DFT results

Task: estimate the PBE result for HfTaC2 [R3m].
Answer: V/N 15.1 Å^3/atom

Q: What does PET-OMat-S (machine-learned potential) give for Mo2Ir [Fm-3m] (P = 3 GPa)?
A: The V/N is 17.9 Å^3/atom.

Task: estimate the LDA result for BaZrO2Se [P4/mmm].
Answer: V/N 18.8 Å^3/atom

Task: estimate the PBEsol result for Ti3Ga [P4/mmm] (remark: doubtful: it relaxed to a cell whose proportions differ from the given one's by over 8%).
Answer: V/N 16.0 Å^3/atom
Experimentally, Ti3Ga (P63/mmc) has a volume of 16.54 Å³/atom (diffraction).

Q: What does PBE give for Mo3Fe3Al2C2 [P-4m2] (at 2 GPa)?
A: The V/N is 12.6 Å^3/atom.

Task: estimate the r2SCAN result for L12 PtCu3.
Answer: V/N 12.5 Å^3/atom

Q: What does LDA give for GaB3As4 [R3m]?
A: The V/N is 15.6 Å^3/atom.

Q: What does PBE give for Zr2Ni8AgGa [R3m] (-1% biaxial strain in the (0001) plane)?
A: The V/N is 13.1 Å^3/atom.